{"compound": "ordered HgS0.5Se0.5", "space_group": "R-3m, No. 166", "method": "WC", "remark": "doubtful: it includes the strain energy of another functional's geometry", "energy of formation [eV/atom]": -0.1}
{"compound": "GaAl2AsSb2", "space_group": "P3m1", "method": "PBEsol", "shear modulus (Hill average) [GPa]": 32.52, "Young's modulus (Hill average) [GPa]": 82.17, "elastic constant C11 [GPa]": 106.7, "elastic constant C12 [GPa]": 36.15, "elastic constant C13 [GPa]": 30.40}
{"compound": "Ta2Nb2CN3", "space_group": "I4/mmm", "system": "at 10 GPa", "method": "SCAN", "density of states within about 0.2 eV of the Fermi level [states/eV per atom]": 0.419}
{"compound": "WMoO6", "space_group": "Pmma", "method": "PBEsol", "energy of formation [eV/atom]": -2.1}
{"compound": "magnesium titanate", "space_group": "P4mm, No. 99", "observed": "MgTiO3 (R-3): volume 10.25 Å³/atom (diffraction)", "method": "PBEsol", "volume [Å³/atom]": 12}
{"compound": "gallium aluminum oxide (GaAlO3)", "space_group": "R3c, No. 161", "system": "(0001) plane strained biaxially by +1%", "observed": "GaAlO3 (alloy, R-3c): band gap 6.45 eV (film, XPS energy-loss onset)", "method": "HSE06@PBE", "theoretical smallest direct gap [eV]": 5.846}
{"compound": "monoclinic zirconia", "space_group": "P21/c, No. 14", "system": "strained +1.2% in shear between [010] and [001]", "observed": "unstrained ZrO2 (monoclinic, P21/c): smallest direct gap 5.3 eV (electron energy loss spectroscopy)", "method": "PBE", "theoretical smallest direct gap [eV]": 3.680}
{"compound": "TaNO", "space_group": "C2/m", "system": "+1% biaxial strain in the (001) plane", "method": "PET-OMAD-S (machine-learned potential)", "energy relative to the unstrained cell [meV/atom]": 3.985, "mean in-plane stress, positive in tension [GPa]": 4.718}
{"compound": "LiAg2Al", "space_group": "P4/mmm", "system": "+1% biaxial strain in the (001) plane", "method": "PBE", "density of states within about 0.2 eV of the Fermi level [states/eV per atom]": 0.256, "mean Fermi velocity [10⁵ m/s]": 12.01, "energy relative to the unstrained cell [meV/atom]": 0.964, "mean in-plane stress, positive in tension [GPa]": 1.229}
{"compound": "gallium antimonide", "observed": "shear modulus 34 GPa (polycrystal, 298 K), Young's modulus 76 GPa (sphalerite), C11 89.7 GPa (single crystal, 298 K, adiabatic), C12 40.4 GPa (cubic, 298 K), C44 43.22 GPa (single crystal, 300 K), Poisson's ratio 0.3 (sphalerite)", "method": "LDA", "shear modulus (Hill average) [GPa]": 34.59, "Young's modulus (Hill average) [GPa]": 86.05, "elastic constant C11 [GPa]": 88.81, "elastic constant C12 [GPa]": 39.64, "elastic constant C44 [GPa]": 43.47, "Poisson's ratio (Hill average)": 0.244}
{"compound": "KAg2PS4", "space_group": "I-42m, No. 121", "system": "at 6 GPa", "observed": "KAg2PS4 (I-42m) at ambient pressure: a = 6.647, c = 8.169 Å (diffraction)", "method": "PBEsol", "lattice constant a [Å]": 6.480, "lattice constant c [Å]": 7.389, "density [g/cm³]": 4.432, "mean distance to the nearest neighbour [Å]": 2.274, "shortest distance from Ag to its first shell of neighbours [Å]": 2.481, "longest distance from Ag to its first shell of neighbours [Å]": 2.481}
{"compound": "silver bismuth oxide (AgBiO2)", "space_group": "P4mm, No. 99", "method": "PBEsol", "volume [Å³/atom]": 15}
{"compound": "MnVS3", "space_group": "C2", "system": "on the lattice of MnPS3", "method": "rev-vdW-DF2", "net moment [μB/atom]": 0.0}
{"compound": "KBMo2O8", "space_group": "P-3m1, No. 164", "system": "at 1.5 GPa", "method": "PBEsol", "volume [Å³/atom]": 14}
{"compound": "AlB3N4", "space_group": "C2/m, No. 12", "system": "at 4 GPa", "method": "HSE06@PBE", "theoretical smallest direct gap [eV]": 3.529}
{"compound": "lead titanate", "space_group": "R3m, No. 160", "system": "uniaxial [0001] strain of +2%", "method": "r²SCAN", "energy relative to the unstrained cell [meV/atom]": 2.455, "uniaxial stress, positive in tension [GPa]": 3.536}